DFT results

Crystal	Symmetry	System	Method	Remark	Result	expt.
post-perovskite Fe2O3	-	-0.8% (001) biaxial strain	PBEsol+DMFT	-	largest long-lived d-shell local moment in the paramagnetic state 4.735 μB; maximum instantaneous local moment of a d shell 4.759 μB	-
ZnScBi	P4/nmm	-	vdW-DF2	-	volume per atom 26.9 Å^3/atom	-
Ru3Ir	P3m1	-	PET-OMAD-S (machine-learned potential)	-	volume per atom 13.5 Å^3/atom	-
bcc Rb	-	-	LDA (VWN)	-	computed Eg 0.00 eV	band gap = 0 eV (a metal, no gap)
Cu6Hf2TiAs6	P-31m	-	PET-MAD-S 1.6 (machine-learned potential)	-	lowest Γ-point phonon frequency excluding acoustic modes (imaginary reported as negative) 75.87 1/cm	-
HfTaV2O6	R3	in the unit cell of TiTaV2O6	DFT (r2SCAN)	-	net magnetic moment μ 0.50 μB per atom	-
ZnSiS	P3m1	in the unit cell of HgSiS	rev-vdW-DF2	-	mean nearest-neighbour distance 2.508 Å; mean Zn-site bond distance (CN = 12) 3.364 Å	-
Hf2MoTiO8	C222	-	DFT (r2SCAN)	-	DOS within ~0.4 eV of EF 0.215 states/eV per atom; near-EF spin polarization 94.95 %; max. atomic spin moment ms 1.602 μB	-
NbVO5	P4/nmm	under uniaxial strain of -1% in the [001] direction	DFT (r2SCAN)	-	energy relative to the unstrained structure 0.514 meV per atom; uniaxial stress (+ tensile, − compressive) -0.967 GPa	-
In2AlGaS4	P1	-	SCAN0	doubtful: it includes the strain energy of another functional's geometry	total energy with respect to the C2 configuration with 100% unlike-atom pairs -0.418 meV per atom	-
CdPb3SSe3	Immm	Imm2 ordering, 42% unlike pairs	SevenNet-l3i5 (machine-learned potential)	-	shear sound speed (polycrystalline) 1.527 km/s; Debye temperature from elastic constants 167.2 K	-
Fe2Pd6CuAg	Cm	-	DFT-LDA	-	net magnetic moment μ 0.73 μB per atom	-
SiTe	C2	under uniaxial strain of +1% in the [100] direction	r2SCAN+D3(BJ)	-	volume per atom 30.9 Å^3/atom	-
Ni5Ga3	Cmmm	-	HSE12s	-	computed Eg 0.00 eV	-
GeSi13	Cm	under uniaxial strain of +0.8% in the [010] direction	PET-OMAD-S (machine-learned potential)	-	energy relative to the unstrained structure 0.469 meV per atom; uniaxial stress (+ tensile, − compressive) 0.971 GPa	-
SrPt2SnGe	P4/nmm	-	DFT-LDA	-	computed Eg 0.00 eV	-
V3Si4Ge2	C2	-	DFT (r2SCAN)	-	formation enthalpy -0.32 eV/atom	-
CH4N2O	Pnma	-	PET-OMat-S+D3(BJ) (machine-learned potential)	doubtful: it relaxed to a cell whose proportions differ from the given one's by over 8%	volume per atom 8.4 Å^3/atom	-
LaNiSi	I41md	on the lattice of SmNiSi	hybrid DFT (HSE06)	-	DOS within ~0.2 eV of EF 0.502 states/eV per atom	-
NaLaIn2I6	R3	-	hybrid DFT (HSE06)	doubtful: two programs disagree under PBEsol	conduction-band effective mass 1.62 m_e	-
MgTa2O6	P42/mnm	-4.5% biaxial strain in the (001) plane	hybrid DFT (HSE06)	-	volume per atom 10.7 Å^3/atom	unstrained MgTa2O6 (P42/mnm): volume = 11.38 Å³/atom (diffraction)
CuNiAl	P3m1	-	PET-OMat-S (machine-learned potential)	-	formation enthalpy -0.04 eV/atom	-
HfTiNbSn	P4mm	-	hybrid DFT (HSE06)	-	computed Eg 0.00 eV	-
BaPdBi2	Cmcm	-	hybrid DFT (HSE06)	-	DOS within ~0.2 eV of EF 0.304 states/eV per atom	-